{"compound": "TaNb₂C₃", "space_group": "Immm", "system": "(100) plane strained biaxially by -3.6%", "method": "PBE", "density of states within about 0.2 eV of the Fermi level [states/eV per atom]": 0.334, "energy relative to the unstrained cell [meV/atom]": 62.95, "mean in-plane stress, positive in tension [GPa]": -26.35}
{"compound": "zinc-blende ZnS", "space_group": "F-43m", "system": "+1.5% biaxial strain in the (001) plane", "method": "PET-OMat-S (machine-learned potential)", "energy relative to the unstrained cell [meV/atom]": 2.504, "mean in-plane stress, positive in tension [GPa]": 1.328}
{"compound": "TaGeSi", "space_group": "I4mm", "system": "[110] axis strained uniaxially by -2%", "method": "PBEsol", "density of states at the Fermi level [states/eV per atom]": 0.272, "mean Fermi velocity [10⁵ m/s]": 7.755, "energy relative to the unstrained cell [meV/atom]": 7.536, "uniaxial stress, positive in tension [GPa]": -8.061}
{"compound": "L12 La₃In", "method": "r2SCAN", "volume [Å³ per atom]": 32.7, "experiment": "volume = 32.88 Å³/atom (diffraction)"}